First-principles data

CrB-type calcium monosilicide in Cmcm, No. 63, at 2 GPa by DFT-LDA (remark: doubtful) → ⟨vF⟩ 3.418 10⁵ m/s
Ni3Si in Pm-3m, -1.6% uniaxial strain along [110] by DFT-LDA → ⟨vF⟩ 1.711 10⁵ m/s
NbC in P63/mmc by DFT-LDA (remark: doubtful) → ⟨vF⟩ 4.297 10⁵ m/s
TiS in P-6m2 by r²SCAN+rVV10 → ⟨vF⟩ 2.534 10⁵ m/s
NbMo in Pm-3m, No. 221 by DFT (PBEsol) (remark: doubtful) → ⟨vF⟩ 8.540 10⁵ m/s
cubic rhenium trioxide by DFT (PBEsol) → ⟨vF⟩ 8.729 10⁵ m/s, direction-averaged Drude plasma frequency 5.805 eV, direction-averaged resistivity scaling figure of merit (ρ0λ) 13.04 10⁻¹⁶ Ω m²; vs experiment: plasma energy 5.5 eV (by Drude analysis of optical data, on a bulk sample)
hcp zirconium by DFT (PBEsol) (remark: doubtful) → ⟨vF⟩ 2.938 10⁵ m/s
ScPt in Pm-3m, No. 221, on the lattice of ScCu by DFT (PBEsol) (remark: doubtful) → ⟨vF⟩ 7.029 10⁵ m/s
L10 PdAu by r2SCAN meta-GGA → ⟨vF⟩ 5.667 10⁵ m/s
B2 WMo in Pm-3m by optB88-vdW (remark: doubtful) → ⟨vF⟩ 6.091 10⁵ m/s
AuLi in P6_3/mmc, No. 194 by r2SCAN meta-GGA (remark: doubtful) → ⟨vF⟩ 8.127 10⁵ m/s
TaSiC2 in P-6m2 by DFT (PBE) (remark: doubtful) → ⟨vF⟩ 5.288 10⁵ m/s
TaGa3 in I4/mmm, on the lattice of TaAl3 by vdW-DF (remark: doubtful) → ⟨vF⟩ 3.646 10⁵ m/s
hexagonal close-packed zinc by WC (remark: doubtful) → ⟨vF⟩ 15.16 10⁵ m/s
dhcp La in P63/mmc by DFT (PBEsol) (remark: doubtful) → ⟨vF⟩ 2.477 10⁵ m/s
AgSn3 in P-3m1, No. 164, on the lattice of AgIn3 by DFT (PBE) (remark: doubtful) → ⟨vF⟩ 9.244 10⁵ m/s
α-calcium, at 1.5 GPa by DFT (PBEsol) → ⟨vF⟩ 3.293 10⁵ m/s, Hill shear modulus 7.97 GPa, E_Hill 21.35 GPa, c11 26.89 GPa, c12 19.85 GPa, c44 13.64 GPa; vs experiment: Ca (Fm-3m) at ambient pressure: Young's modulus 20.7 GPa, C11 22.8 GPa (single crystal), C12 18 GPa, C44 14 GPa (single crystal); Ca (α (A1), Fm-3m) at ambient pressure: shear modulus 7.9 GPa (298 K)
4H-elemental silver in P6_3/mmc, No. 194, started as P63/mmc by optB86b-vdW (remark: doubtful) → ⟨vF⟩ 13.57 10⁵ m/s, total energy with respect to the face-centered cubic phase -1.67 meV atom⁻¹
B2 MgPd by optB88-vdW (remark: doubtful) → ⟨vF⟩ 6.365 10⁵ m/s
NiAgIr2 in P4/mmm, No. 123 by DFT (PBE) (remark: doubtful) → ⟨vF⟩ 3.038 10⁵ m/s
hcp Pb in P63/mmc by DFT-LDA (remark: doubtful) → ⟨vF⟩ 10.78 10⁵ m/s, total energy with respect to the face-centered cubic phase 15.31 meV atom⁻¹
LaIn3 in Pm-3m, No. 221 by DFT (PBEsol) (remark: doubtful) → ⟨vF⟩ 5.827 10⁵ m/s
AgCuSn2 in Pmm2 by r2SCAN meta-GGA (remark: doubtful) → ⟨vF⟩ 9.638 10⁵ m/s
L12 YIn3, at 4 GPa by DFT-LDA (remark: doubtful) → ⟨vF⟩ 6.973 10⁵ m/s
hexagonal close-packed yttrium by AM05 (remark: doubtful) → ⟨vF⟩ 2.662 10⁵ m/s
B2 ZrRu, +3% biaxial strain in the (001) plane by DFT (PBE) (remark: doubtful) → ⟨vF⟩ 5.223 10⁵ m/s
alpha-tantalum hemicarbide, +3% uniaxial strain along [0001], other dimensions held by DFT (PBEsol) (remark: doubtful) → ⟨vF⟩ 3.818 10⁵ m/s, direction-averaged Drude plasma frequency 3.349 eV, intraband plasma frequency ωp (E ∥ ab) 3.232 eV, ħω_p,c 3.570 eV
AgPt in P-3m1, No. 164, on the lattice of AgAl by rSCAN (remark: doubtful) → ⟨vF⟩ 4.234 10⁵ m/s
NiAgCu2 in I4/mmm, No. 139 by DFT (PBE) → ⟨vF⟩ 5.556 10⁵ m/s
TiCoCu2 in P4mm, No. 99 by PW91 → ⟨vF⟩ 2.813 10⁵ m/s
RuIr in P-6m2, on the lattice of LiIr by SCAN (remark: doubtful) → ⟨vF⟩ 6.198 10⁵ m/s
kotulskite (PdTe) in P63/mmc by RPBE (remark: doubtful) → ⟨vF⟩ 4.850 10⁵ m/s